Calculated properties

β-plumbous oxide [Pbcm], at 1 GPa by v2-sregTM => electron effective mass 0.31 m_e
C6H8Te4 [P1], at 4 GPa by rVV10 => electron effective mass 0.65 m_e
rhombohedral NaCdI3 [R-3], biaxially strained by -2% in the (0001) plane by PBEsol => electron effective mass 0.25 m_e
rhombohedral CsInTlBi [R3m], in the unit cell of CsLiTlBi by r2SCAN => electron effective mass 0.12 m_e
K4Ta3NbO12 [Im-3m] by r²SCAN+rVV10 => electron effective mass 0.42 m_e
rhombohedral AsIn2AlO6 [R3] by LDA => electron effective mass 1.60 m_e
tetragonal bismuth oxyselenide (Bi2O2Se) [I4/mmm], sheared by +1.5% between the [001] and [100] axes by LAK => electron effective mass 0.20 m_e [lab value: unstrained Bi2O2Se (body-centred tetragonal, I4/mmm): electron mass 0.14 m_e (single crystal, in the basal plane, 10 K, ARPES)]
WSBr4 [P-1], at 1 GPa by HSE06+D3 => electron effective mass 2.85 m_e
C12H16NiO2Se8 [P-1] by HSE06+D3(BJ) (remark: doubtful: it relaxed to a cell whose proportions differ from the given one's by over 8%) => electron effective mass 2.36 m_e
rhombohedral potassium metaniobate [R3m], sheared by +0.75% between the [11-20] and [1-100] axes by optPBE-vdW => electron effective mass 0.84 m_e
tetragonal Cs2NiCl5 [P4/mmm] by HISS (remark: doubtful) => electron effective mass 4.06 m_e
orthorhombic K4Li2AlGaP4 [I222], biaxially strained by +1.5% in the (001) plane by LDA => electron effective mass 0.61 m_e
monoclinic C12H4Cl4S4 [P21/c], at 4 GPa by LDA (remark: doubtful) => electron effective mass 6.06 m_e
elpasolite Cs2NaYbF6 by mBEEF => electron effective mass 0.48 m_e
GeCO4 [I-4] by optB86b-vdW => electron effective mass 0.63 m_e
orthorhombic Cs2TlPO4 [Imm2] by MGGAC => electron effective mass 0.96 m_e
rhombohedral AgBC4PN3 [R3m], -2.4% [11-20] uniaxial strain by r²SCAN+D3(BJ) (remark: doubtful) => electron effective mass 3.44 m_e
ScAgSn2Se4 [P-1], P-1 order by r2SCAN => electron effective mass 0.55 m_e
Y6IrO12 [R-3] by r2SCAN (remark: doubtful) => electron effective mass 2.39 m_e
tetragonal SrAg2S2 [I4/mmm] by r2SCAN => electron effective mass 0.19 m_e
cubic BiTlF6 [Fm-3m], +2.4% [001] uniaxial strain by GLLB-SC (remark: doubtful: the differences between the cells may be largely numerical noise or rounding) => electron effective mass 0.51 m_e
rhombohedral RbTaBr6 [R-3m] by LDA (remark: doubtful: the result may owe much to the strain of another method's geometry) => electron effective mass 1.88 m_e
beta-Al2TiO5 [Cmcm], +2.4% biaxial strain in the (001) plane, other dimensions held by r2SCAN => electron effective mass 2.83 m_e
tetragonal CaPbTe2 [P4/mmm] by LDA => electron effective mass 0.12 m_e
monoclinic ZrHfS3Se [Cm] by r²SCAN+D3(BJ) (remark: doubtful) => electron effective mass 0.62 m_e
tetragonal BaCa2InO4F [I4/mcm], in the unit cell of BaCa2GaO4F by r2SCAN => electron effective mass 0.51 m_e
RbK2Cu3Bi2 [R-3m] by r2SCAN => electron effective mass 0.34 m_e
monoclinic AgAlSe2O8 [C2/m], at 2 GPa by r2SCAN => electron effective mass 0.46 m_e
rhombohedral CuGaSi2O6 [R3] by TASK => electron effective mass 0.41 m_e
monoclinic Cd3Zn4Te7 [Cm] by PBEsol => electron effective mass 0.07 m_e
triclinic NaAgTa2N4 [P1], at 2 GPa by r2SCAN => electron effective mass 0.57 m_e
monoclinic C3IN [P21/m] by r²SCAN+D3(BJ) => electron effective mass 0.80 m_e